First-principles data

We ran DFT-PBEsol on a (110)-oriented tetragonal AlCuTe2 surface (space group I-42d) (8.5 Å film) and found that its calculated smallest direct gap is 1.186 eV. When bulk AlCuTe2 (I-42d) is measured, the band gap is 2.18 eV (single crystal, 80 K, absorption edge from transmission and reflection).
We ran DFT-PBEsol on a gallium substitutional on carbon (Ga_C) in minrecordite (ZnCaC2O6) (1 in 8) and found that its net spin moment of the cell is 1 μB and its largest spin moment on one atom is 0.129 μB.
We ran DFT (r2SCAN) on the (001) surface of S (space group Cmmm) (7.7 Å film) and found that its calculated band gap is 0.00 eV. In experiments on bulk S (orthorhombic, Fddd), the band gap is 2.6 eV.
We ran DFT (LDA) on a germanium substitutional on nitrogen (Ge_N) (site 1 of 2) in orthorhombic InSc2N3 (space group Immm) (1 in 15) (remark: doubtful: the moment doesn't fit the electron count, so bands are partly filled on this k-mesh) and found that its net spin moment of the cell is 0.775 μB and its largest spin moment on one atom is 0.186 μB.
We ran HSE06@PBE on a (110)-oriented rock-salt SrTe surface (14.0 Å film) and found that its calculated band gap is 2.29 eV. When bulk SrTe (Fm-3m) is measured, the smallest direct gap is 3.6 eV (optical spectroscopy).
When tetragonal BiLaO2I2 (space group P4mm) is calculated with PBE+D3(BJ) (remark: without LO-TO splitting), the highest zone-center phonon frequency is 436 cm⁻¹.
When DyLaRu6BC3 (space group P-6m2) is calculated with r²SCAN+D3(BJ)-ATM (remark: doubtful: the cell isn't fully relaxed), the volume is 12.8 Å³ per atom.
When triclinic MoTaW12 (space group P-1) is calculated with PET-OMat-S (machine-learned potential), the transverse speed of sound in a polycrystal is 2.689 km/s and the elastic Debye temperature is 352.9 K.
We ran EAM (force field) on a (111)-oriented cubic Co3Mo surface (space group Pm-3m) (4.1 Å film) and found that its surface energy is 1.76 J/m².
We ran PET-OMAD-S (machine-learned potential) on rock-salt ZnTe and found that its volume is 22.7 Å³ per atom. Measurements on ZnTe (F-43m) find a volume of 28.22 Å³/atom (diffraction).
When a 2D form of rhombohedral TiZrHfS6 (space group R3) (2 layers) is calculated with DFT (LDA), the hole mass (harmonic mean over directions) is 0.205 m_e.
We ran DFT-PBE on tetragonal LaSi2NbO8 (space group I-4m2) and found that its lattice constant a is 6.957 Å and its lattice constant c is 6.027 Å.